Computed values

r²SCAN+rVV10 run on Ga4Si9P10Te3 (Pm-3, #200) finished: V/N = 19 Å3/atom
r2SCAN run on Ba2Rh2Cu4P5 (I4/mmm) finished: V/N = 18 Å3/atom
r2SCAN run on chromium molybdate (Cr2Mo3O12) (Pbcn, #60) finished: V/N = 13 Å3/atom
r²SCAN+rVV10 run on Zr4Se3S5 (R3m) finished: V/N = 24 Å3/atom
r²SCANh run on Sr16Sn7PoO32 (P2/m, #10) finished: V/N = 15 Å3/atom
r²SCAN+rVV10 run on Ni2Mn2Th5N9 (Immm, #71) finished: V/N = 13 Å3/atom
r2SCAN run on Ni7Si16 (Fm-3m), no spin finished: V/N = 13 Å3/atom
r2SCAN run on Y2Bi12ScIrO24 (R-3, #148) finished: V/N = 17 Å3/atom
r2SCAN run on wurtzite cadmium(II) oxide finished: V/N = 16 Å3/atom [experiment: CdO (Fm-3m): volume = 12.94 Å³/atom (diffraction)]
r2SCAN run on Mn2Fe9Hg3 (P4/mmm, #123) finished: V/N = 15 Å3/atom
r2SCAN run on Ti12AgC8O8 (R-3m, #166) finished: V/N = 12 Å3/atom
r2SCAN run on Ba3HfTi2N6 (P4/nmm, #129) finished: V/N = 17 Å3/atom
r²SCAN+U+rVV10 run on TiGe6NbMoF24 (P-1) finished: V/N = 14 Å3/atom
r2SCAN run on BaPtSi (Cmce, #64) finished: V/N = 27 Å3/atom
r2SCAN run on Nb2V2N5 (I41/a, #88) finished: V/N = 10 Å3/atom
r2SCAN run on CaAu3Ta6Nb5O30 (R3) finished: V/N = 12 Å3/atom
PBEsol run on LaInPo (P4/nmm) finished: V/N = 32 Å3/atom
r2SCAN run on TlPbSbO6 (P312, #149) finished: V/N = 13 Å3/atom
r2SCAN run on Lu6Y6Ni2CuGa3Ge6 (P21/m) finished: V/N = 22 Å3/atom
r²SCAN+rVV10 run on ordered Sn0.1Ge0.9 (P2/c, #13) finished: V/N = 24 Å3/atom
r2SCAN run on CaLaRu2Ge2 (Pmma, #51) finished: V/N = 21 Å3/atom
r2SCAN run on HfMo2O8 (P213) finished: V/N = 17 Å3/atom
r²SCAN+rVV10 run on BeGa2SnP4 (I-4, #82) finished: V/N = 20 Å3/atom
r²SCAN+U run on FeSi5O12 (P2) finished: V/N = 13 Å3/atom